{"compound": "Ga₂RhCo", "space_group": "Fm3̄m", "method": "r²SCAN", "net magnetic moment μ [Bohr magnetons per atom]": 0.0}
{"compound": "Ba8GaSn2", "space_group": "C2/m", "method": "r²SCAN", "net magnetic moment μ [Bohr magnetons per atom]": 0.0}
{"compound": "Ni3Rh3S8", "space_group": "R-3m", "method": "r²SCAN", "net magnetic moment μ [Bohr magnetons per atom]": 0.0}
{"compound": "Ce₃LiNa₄Se₈", "space_group": "R3̄m", "method": "r2SCAN+rVV10", "net magnetic moment μ [Bohr magnetons per atom]": 0.1}
{"compound": "Al₂Ir₂FeMnTi₂", "space_group": "P4̄m2", "method": "r²SCAN", "net magnetic moment μ [Bohr magnetons per atom]": 0.3}
{"compound": "ScCo", "space_group": "Pm-3m", "method": "r²SCAN", "net magnetic moment μ [Bohr magnetons per atom]": 0.0}
{"compound": "AuKCs₂F₆", "space_group": "Fm3̄m", "method": "r²SCAN", "net magnetic moment μ [Bohr magnetons per atom]": 0.0}
{"compound": "BaLa7Mn8O24", "space_group": "Pm-3m", "method": "r2SCAN+U", "net magnetic moment μ [Bohr magnetons per atom]": 0.8}
{"compound": "gadolinium sesquichloride", "space_group": "C2/m", "method": "r2SCAN+rVV10", "net magnetic moment μ [Bohr magnetons per atom]": 0.0}
{"compound": "thortveitite-type chromium(II) diphosphate", "method": "r2SCAN+U", "net magnetic moment μ [Bohr magnetons per atom]": 0.0}
{"compound": "Au₃Fe", "space_group": "P4/mmm", "method": "r²SCAN", "net magnetic moment μ [Bohr magnetons per atom]": 0.0, "experimental value": "Au3Fe (alloy, Fm-3m): saturation moment per atom = 0.725 μB"}
{"compound": "delta-plutonium", "method": "r²SCAN", "net magnetic moment μ [Bohr magnetons per atom]": 0.0}
{"compound": "Y5Sc3", "space_group": "Cmmm", "method": "r²SCAN", "net magnetic moment μ [Bohr magnetons per atom]": 0.0}
{"compound": "MgSr₅Ba₂", "space_group": "Pbam", "method": "r²SCAN", "net magnetic moment μ [Bohr magnetons per atom]": 0.0}
{"compound": "Ni(NO3)2·2H2O", "space_group": "P21/c", "method": "r2SCAN+U+rVV10", "net magnetic moment μ [Bohr magnetons per atom]": 0.1}
{"compound": "Ti₂VO₆H", "space_group": "P2₁/c", "method": "r2SCAN+U", "net magnetic moment μ [Bohr magnetons per atom]": 0.2}
{"compound": "NiCo₂V", "space_group": "R3̄m", "method": "r²SCAN", "net magnetic moment μ [Bohr magnetons per atom]": 0.3}
{"compound": "Sn₃MnCu₁₃S₁₆", "space_group": "P4̄3n", "method": "r²SCAN", "net magnetic moment μ [Bohr magnetons per atom]": 0.0}
{"compound": "Al₂La₃Si₃", "space_group": "Cmcm", "method": "r²SCAN", "net magnetic moment μ [Bohr magnetons per atom]": 0.1}
{"compound": "Zn₂Rb₂F₇", "space_group": "Cmmm", "method": "r²SCAN", "net magnetic moment μ [Bohr magnetons per atom]": 0.0}
{"compound": "HgAg₃Br₂F₆", "space_group": "C2/m", "method": "r²SCAN", "net magnetic moment μ [Bohr magnetons per atom]": 0.0}
{"compound": "NpFeMgO₆", "space_group": "P3̄1c", "method": "r2SCAN+U", "net magnetic moment μ [Bohr magnetons per atom]": 0.0}
{"compound": "Zn₅Ag₄Ti", "space_group": "P4/mmm", "method": "r²SCAN", "net magnetic moment μ [Bohr magnetons per atom]": 0.1}
{"compound": "Ca3Mn2AmO8", "space_group": "P4mm", "method": "r2SCAN+U", "net magnetic moment μ [Bohr magnetons per atom]": 0.4}
{"compound": "HgCu₂SrBa₃Tl₂O₁₀", "space_group": "I4mm", "method": "r²SCAN", "net magnetic moment μ [Bohr magnetons per atom]": 0.0}
{"compound": "SnPuNa₂S₄", "space_group": "P2/m", "method": "r²SCAN", "net magnetic moment μ [Bohr magnetons per atom]": 0.0}
{"compound": "Cs3Ag2PuCl8", "space_group": "C2/m", "method": "r2SCAN+rVV10", "net magnetic moment μ [Bohr magnetons per atom]": 0.4}
{"compound": "PuIBrCl", "space_group": "Imm2", "method": "r2SCAN+rVV10", "net magnetic moment μ [Bohr magnetons per atom]": 1.2}
{"compound": "CaZrMn4Si4", "space_group": "P4/mmm", "method": "r²SCAN", "net magnetic moment μ [Bohr magnetons per atom]": 0.0}
{"compound": "Pd2ZrAl", "space_group": "P4/mmm", "method": "r²SCAN", "net magnetic moment μ [Bohr magnetons per atom]": 0.1}
{"compound": "Pt₈PdRh₄", "space_group": "C2/m", "method": "r²SCAN", "net magnetic moment μ [Bohr magnetons per atom]": 0.5}
{"compound": "NbV2Ru3", "space_group": "Pmma", "method": "r²SCAN", "net magnetic moment μ [Bohr magnetons per atom]": 0.0}